Calculated properties

Calculations on a Cl-on-S substitution in mercury zinc sulfide (HgZnS2) in P-4m2 (1 out of 16) with r²SCAN yield a lattice constant a of 3.982 Å, a lattice constant c of 5.818 Å, a mean distance from the doped site to its 4 nearest neighbours of 2.753 Å and a change in volume per atom of 2.218 %. Calculations on a P-on-Se substitution (site 4 of 4) in SnSb4Se7 in P-3m1 (1 out of 28) with r2SCAN+rVV10 yield a lattice constant a of 4.049 Å, a lattice constant c of 22.57 Å, a mean distance from the doped site to its 6 nearest neighbours of 2.851 Å and a change in volume per atom of -1.150 %. With GGA-PBEsol, we obtain for a (101) thin film of Ag6Al intermetallic (roughly 9 Å in thickness, corresponding to a {771} face of the cubic parent) a lattice constant a of 2.918 Å, a lattice constant b of 27.18 Å, a mean distance to the nearest neighbour of 2.720 Å and a height between the outermost atoms of 7.978 Å. In the lab, DyAgSn (P63mc) shows a = 4.683, c = 7.344 Å (Guinier X-ray powder diffraction). With GGA-PBEsol, we obtain for DyAgSn in P63mc a lattice constant a of 4.677 Å, a lattice constant c of 7.356 Å, a density of 9.273 g/cm³, a mean distance to the nearest neighbour of 2.869 Å and a shortest distance between two atoms of 2.774 Å. Calculations on a S-on-P substitution in skutterudite RhP3 (1 out of 24) with r²SCAN yield a lattice constant a of 8.033 Å, a mean distance from the doped site to its 4 nearest neighbours of 2.367 Å and a change in volume per atom of 0.227 %. With r²SCAN, we obtain for tantalum chromium aluminum carbide (TaCrAlC) in P-6m2 a lattice constant a of 3.003 Å, a lattice constant c of 13.41 Å, a density of 8.623 g/cm³, a mean distance to the nearest neighbour of 2.243 Å and a shortest distance between two atoms of 1.991 Å. Calculations on MnCo2Ga4 in P4/mmm with r²SCAN yield a lattice constant a of 4.015 Å and a lattice constant c of 11.68 Å. With r²SCAN, we obtain for an O-on-C substitution in Ti2AlC MAX phase in P63/mmc (1 out of 8) a lattice constant a of 3.047 Å, a lattice constant c of 13.65 Å, a mean distance from the doped site to its 6 nearest neighbours of 2.110 Å and a change in volume per atom of -1.005 %. Calculations on SnSi3 in Pm with r²SCAN yield a lattice constant a of 7.036 Å, a lattice constant b of 4.004 Å and a lattice constant c of 9.924 Å. Calculations on Si11C in Pmm2 with GGA-PBEsol yield a lattice constant a of 3.701 Å, a lattice constant b of 11.24 Å and a lattice constant c of 5.227 Å. Measurements on ScAg2In (Fm-3m) find a = 6.72 Å. Calculations on Heusler ScAg2In with r²SCAN yield a lattice constant a of 6.740 Å. With r²SCAN, we obtain for a Li-on-Sn substitution (site 1 of 3) in gold tin antimonide (AuSn4Sb3) in Pmn21 (1 out of 16) a lattice constant a of 9.144 Å, a lattice constant b of 8.066 Å, a lattice constant c of 7.467 Å, a mean distance from the doped site to its 4 nearest neighbours of 2.813 Å and a change in volume per atom of -1.666 %.